At the LDA level, YScAlN₃ (yttrium scandium aluminum nitride) in Imm2 shows a V/N of 11 Å3/atom.
At the MACE-MPA-0 (machine-learned potential) level, alpha-Ga₄GeO₈ shows a V/N of 11 Å3/atom. As measured, it has a volume of 10.84 Å³/atom (diffraction).
At the PBEsol+U level, Ba2ZrTiO6 in P4mm (-2.4% biaxial strain in the (001) plane) (remark: doubtful) shows an effective mass of electrons of 0.78 mₑ.
According to PBEsol, HfWSi4 in Cmmm has a ΔE_f of -0.4 eV/atom.
According to PBEsol, SrTi₂GeO₆ in P4/mmm (pressure: 2 GPa) has a V/N of 11 Å3/atom.
According to GW (G0W0@PBEsol), BaHfO₂S in P4/mmm has a calculated band gap E_g of 3.2 eV.
At the LDA level, the Li-Pt compound LiPt₇ in Fm3̄m shows a VRH Poisson's ratio of 0.335, a polycrystalline P-wave velocity of 4.513 km s⁻¹, a transverse elastic wave velocity in the polycrystal of 2.247 km s⁻¹ and a Debye temperature (elastic) of 309.4 K.
At the WC level, NiCu in R-3m (on the lattice of TiCu) shows a magnetic moment per atom of 0.2 μ_B/atom.
According to PW91, VTaC2 in P4/mmm has a calculated band gap E_g of 0.0 eV.
At the PBE level, V₄P (vanadium phosphide) in Pm3̄m (remark: doubtful) shows a ρ_calc of 4.917 g/cm³, a mean NN distance of 2.326 Å, a unit cell dimension a of 4.296 Å and a mean P-site bond distance (CN = 6) of 2.148 Å.
At the PET-OMAD-S (machine-learned potential) level, ordered Sn₀.₂₅Ge₀.₇₅S in Cmmm shows a V/N of 20 Å3/atom.
At the PBE level, Cs₂TiPAs in Immm (in the Cs₂ZrPAs lattice) shows a density of states within about 0.2 eV of the Fermi energy of 0.453 states/eV per atom, a spin polarisation of the electronic states near the Fermi level of 8.79 % and a maximum atom-resolved spin moment of 0.754 μ_B.
According to PBEsol, W2MoO9 in P-3m1 (+1.2% biaxial strain in the (11-20) plane) has a V/N of 14 Å3/atom.
According to PBEsol, Cd2SeTe in R3m (+3% biaxial strain in the (0001) plane, other dimensions held) has a mean NN distance of 2.729 Å, a minimum first-shell distance around Cd of 2.668 Å and a maximum first-shell bond length around cadmium of 2.849 Å.
According to PBE, K₂CuMnF₆ (potassium copper manganese fluoride) in Fm3̄m (remark: doubtful: it includes the strain energy of another functional's geometry) has a ΔE_f of -2.5 eV/atom.
At the PBEsol level, the Hf-Ag-Ga compound HfAgGa₂ in P4/mmm shows a density of states within about 0.2 eV of the Fermi energy of 0.324 states/eV per atom and a ⟨v_F⟩ of 7.118 10⁵ m/s.
At the PBEsol level, Cu₃NbSe₃S in R3m shows a ΔE_f of -0.5 eV/atom.
At the LDA level, alpha-germanium monotelluride in R3m (under biaxial strain of +2% in the (0001) plane) shows a V/N of 26 Å3/atom. When unstrained GeTe (Fm-3m) is measured, the volume is 27.27 Å³/atom (diffraction).
According to r2SCAN, TiMo₂N₃ (titanium molybdenum nitride) in P6₃/mmc has a ΔE_f of -0.9 eV/atom.
At the PBEsol level, InGa3P4 in Amm2 shows a ΔE_f of -0.3 eV/atom.
According to PBE, MgGePBi in R3m (pressure: 4 GPa) has a V/N of 24 Å3/atom.
At the PET-OMAD-S (machine-learned potential) level, HfTa₂C₃ (hafnium tantalum carbide) in P2₁/m shows a ΔE_f of -0.8 eV/atom.
At the WC level, θ-Al2O3 in C2/m shows a calculated E_g^dir of 4.571 eV. In experiments on Al2O3 (α, R-3c), the band gap is 8.8 eV (300 K).
At the PBE0@PBE level, an isolated sheet of InSe (indium monoselenide) (ΔL/L_0 = +2.4% along the in-plane direction orthogonal to a shortest lattice vector, other dimensions clamped) shows a CBM depth below vacuum of 4.2 eV.
According to r2SCAN, the Eu-Sn compound EuSn₃ in P4/mmm has a density of states within about 0.4 eV of the Fermi energy of 0.674 states/eV per atom and a maximum atom-resolved spin moment of 6.485 μ_B.
According to PBEsol, TiNbN₂ (titanium niobium nitride) in P6̄m2 (pressure: 2 GPa) has a density of states within about 0.2 eV of the Fermi energy of 0.448 states/eV per atom and a ⟨v_F⟩ of 3.787 10⁵ m/s.
According to MACE-MPA-0 (machine-learned potential), the Ni-In-Bi compound Ni₃InBi in P6̄m2 has a V/N of 17 Å3/atom.
According to PBEsol, Li₂Au₃F₆ (lithium gold fluoride) in C2/m (remark: doubtful: the average over energy may be far from the value at the Fermi level itself, and can even change the other way) has a density of states within about 0.4 eV of the Fermi energy of 0.386 states/eV per atom.
According to PBEsol, AuInS₃ (gold indium sulfide) in C2/c has an effective mass of electrons of 0.51 mₑ.
According to r2SCAN, Ge₂Si in I4̄m2 has a V/N of 22 Å3/atom.
At the WC level, the Nb-Mo compound NbMo₄ in Fmmm shows a density of states within about 0.2 eV of the Fermi energy of 0.534 states/eV per atom.
At the SevenNet-0 (machine-learned potential) level, HfRuMoN3 in I4mm (at 8 GPa) (remark: doubtful: it relaxed to a cell whose proportions differ from the given one's by over 8%) shows a V/N of 11 Å3/atom.